DFT results

When PtSnS3Te (space group P3m1) is calculated with rev-vdW-DF2, the K0 is 34 GPa.
When purple plague (AuAl2) (space group Fm-3m) (+4.5% shear strain between [001] and [110]) is calculated with rMS-RPBEl, the density of states within about 0.2 eV of the Fermi energy is 0.302 states/eV per atom, the average Fermi velocity is 10.67 10⁵ m/s, the energy difference ΔE with respect to the unstrained lattice is 5.563 meV atom⁻¹ and the shear component of the stress tensor is 2.388 GPa.
We ran DFT-PBEsol on the indium copper titanium chloride InCuTiCl6 (space group P312) and found that its calculated band gap is 0.2 eV.
We ran MVS on YRh2GaSi (space group P4/nmm) and found that its calculated band gap is 0.0 eV.
When the Hf-Pd compound Hf5Pd (space group Cmmm) (-0.5% uniaxial strain along [100]) is calculated with DFT-r2SCAN, the atomic volume is 21 Å^3/atom.
When TiV2Ge2 (space group P4/mbm) is calculated with DFT-r2SCAN, the crystallographic density Dx is 6.740 g/cm³, the mean nearest-neighbour (NN) spacing is 2.510 Å, the a is 6.619 Å, the unit-cell parameter c is 3.318 Å and the avg. NN distance at the V site (6 neighbors) is 2.567 Å.
We ran PBEsol+U+SOC on CuAl3P2Te2 (space group P-4m2) and found that its calculated direct gap Eg,dir is 0.693 eV.
We ran DFT-HSE06 on Mn2AgSbTe4 (space group I-42m) (remark: not the ground state) and found that its me* is 0.41 m_0.
We ran GW (G0W0 from PBEsol) on NaHCl2 (space group Pnnm) (+4.5% uniaxial strain along [010], other dimensions held) and found that its calculated direct gap Eg,dir is 8.188 eV.
We ran HSE12s on the Ti-Pd compound Ti3Pd4 (space group I4/mmm) and found that its density of states within about 0.2 eV of the Fermi energy is 0.620 states/eV per atom.
When the silver indium sulfide AgInS (space group Ima2) is calculated with vdW-DF-cx, the density of states within about 0.4 eV of the Fermi energy is 0.244 states/eV per atom.
As measured, CoSn (P6/mmm) has a band gap of 0 eV (metallic, no gap). We ran DFT-HSE06 on CoSn (space group P21/c) and found that its calculated band gap is 0.0 eV.